{"formula": "trigonal Co2HfO6", "sg": "P-31m", "xc": "r2SCAN", "density ρ [g/cc]": 7.35, "ΔE vs. competing phases [meV/atom]": 86, "cohesive energy (E_coh) [eV atom⁻¹]": 5.58, "DOS at EF [per eV per atom]": 0.26}
{"formula": "NiAlBO4", "sg": "Pnma", "case": "(010) surface", "xc": "r2SCAN", "specific surface energy [J/m2]": 1.38}
{"formula": "t-ZrO2", "xc": "r2SCAN", "computed electronic band gap [eV]": 4.60, "observed": "band gap = 5.8 eV (tetragonal)"}
{"formula": "orthorhombic Os2Si", "sg": "Pnma", "xc": "r2SCAN", "bulk modulus B [GPa]": 334}
{"formula": "orthorhombic Al2SiO5", "sg": "Pnnm", "xc": "r2SCAN", "bulk modulus B [GPa]": 159, "observed": "bulk modulus = 144.2 GPa (single crystal, single-crystal X-ray diffraction to 9.8 GPa)"}
{"formula": "Fe18O27·2H2O", "sg": "C2", "xc": "r²SCAN+U+rVV10", "volume [Å³/atom]": 10.0}
{"formula": "monoclinic Cu3VO5", "sg": "P2_1/m", "xc": "r²SCAN+U", "volume [Å³/atom]": 13.9}
{"formula": "hexagonal ZnWN2", "sg": "P6_3mc", "case": "(10-13) surface plane", "xc": "r2SCAN", "specific surface energy [J/m2]": 2.32}
{"formula": "NaFe4Sb12", "sg": "P4/mmm", "xc": "r2SCAN", "net magnetic moment μ [μB per atom]": 0.00}
{"formula": "orthorhombic CsCuHfS3", "sg": "Cmcm", "xc": "r2SCAN", "volume [Å³/atom]": 23.8}
{"formula": "orthorhombic Y8Si", "sg": "Cmcm", "xc": "r2SCAN", "largest local moment [Bohr magnetons]": 0.57, "magnetization [T]": 0.00, "magnitude of the spin polarisation P at the Fermi energy [%]": 0.00}
{"formula": "tetragonal Ba12Fe14O33", "sg": "I-4", "xc": "r²SCAN+U", "density ρ [g/cc]": 4.36, "ΔE vs. competing phases [meV/atom]": 42}